crystal & space group & case & functional & remark & result & experimental value \\
\hline
CuGaSTe & I2$_{1}$2$_{1}$2$_{1}$ & - & PET-OMAD-S (machine-learned potential) & without LO-TO splitting & highest zone-center phonon 295 cm-1 & - \\
Ba$_{2}$ZrPbO$_{6}$ & Fm-3m & - & r2SCAN & without LO-TO splitting & highest zone-center phonon 750 cm-1 & - \\
LiF$_{2}$ & P-1 & - & PBEsol & - & lowest optical phonon at the zone centre (negative if imaginary) 74.34 cm⁻¹; mean electronic relative permittivity 2.687; long-wavelength refractive index (mean over directions) 1.639 & - \\
CaMgGa$_{3}$ & I-4m2 & lattice fixed to that of CaZnGa$_{3}$ & HSE06 & - & lowest optical phonon at the zone centre (negative if imaginary) 96.05 cm⁻¹ & - \\
RbNaZnF$_{6}$ & P312 & - & PET-MAD-S 1.6 (machine-learned potential) & - & volume 17.6 Å³/atom & - \\
GaAsSSe3 & P1 & on the lattice of GaPSSe3 & PBEsol & without LO-TO splitting & highest zone-center phonon 379 cm-1 & - \\
Rb2Po & I4/mmm & - & r²SCAN+D3(BJ)-ATM & - & static dielectric constant 5.6 & - \\
PtRuCuAl & P4$_{2}$/mmc & lattice fixed to that of PtAgCuAl & HSE06 & - & density of states within about 0.2 eV of the Fermi level 0.862 states/eV per atom & - \\
MnZnO$_{2}$ & P-4m2 & - & HISS & - & magnetic moment 1.25 μB/atom & - \\
C54 titanium disilicide & Fddd & (100) in-plane biaxial strain of +0.8% & HSE06 & - & calculated band gap 0.00 eV & unstrained TiSi2 (face-centred orthorhombic, Fddd): band gap = 0 eV (a metal, no gap) \\
BeZn$_{3}$SSe$_{3}$ & P3m1 & - & r2SCAN & - & lowest optical phonon at the zone centre (negative if imaginary) 47.65 cm⁻¹; mean electronic relative permittivity 5.867; long-wavelength refractive index (mean over directions) 2.422; birefringence (extraordinary less ordinary index) 0.042 & - \\
MgAg$_{2}$SiTe$_{4}$ & I-42m & - & HSE06 & - & calculated smallest direct gap 1.396 eV & - \\
ordered LiCaBr$_{2.5}$Cl$_{0.5}$ & P1 & - & r2SCAN & - & hole mass (harmonic mean over directions) 1.373 m_e; highest zone-centre vibration of the computed cell 262.1 cm⁻¹; energy of mixing from LiCaCl3 and LiCaBr3 in the R3c structure 2.921 meV/atom & - \\
Hf$_{4}$AgSnN$_{2}$ & P-6m2 & - & LDA & - & calculated band gap 0.00 eV & - \\
Ga$_{6}$P$_{3}$NSb$_{2}$ & Cm & - & r2SCAN & - & mean distance from P to its 4 nearest neighbours 2.393 Å; mean distance from N to its 4 nearest neighbours 2.091 Å & - \\
ZnInAlS$_{4}$ & I-4 & (100) in-plane biaxial strain of -1.5% & HSE06 & - & calculated band gap 3.27 eV & - \\
cubic antiperovskite Sr$_{3}$GeO & Pm-3m & - & SevenNet-l3i5 (machine-learned potential) & - & volume 26.2 Å³/atom & Sr3GeO (Pnma): volume = 25.73 Å³/atom (diffraction) \\
Mg$_{2}$In$_{2}$S$_{2}$Se$_{3}$ & P-3m1 & - & r²SCAN+D3(BJ) & - & electron effective mass 0.17 m_e & - \\
MgPd$_{3}$Cu$_{2}$ & P-3m1 & - & HSE06 & - & calculated band gap 0.00 eV & - \\
cubic LaFeO3 & Pm-3m & - & r²SCAN+SOC & - & magnetic moment 0.83 μB/atom & LaFeO3 (orthorhombic perovskite, Pnma): saturation moment per atom = 0.0088 μB (single crystal, in a saturating field, weak ferromagnetic moment of canted antiferromagnet, bulk) \\
InGa3Al4As8 & R3m & - & PBEsol & - & calculated band gap 0.48 eV & - \\
ZrIr & Cmcm & - & r2SCAN & - & formation energy -0.88 eV/atom & - \\
ordered AlSb$_{0.4}$As$_{0.6}$ & Cm & - & HSE06 & doubtful & hole mass (harmonic mean over directions) 0.249 m_e & - \\
zincblende indium monobismuthide & - & - & PBEsol & - & density of states within about 0.4 eV of the Fermi level 0.134 states/eV per atom & - \\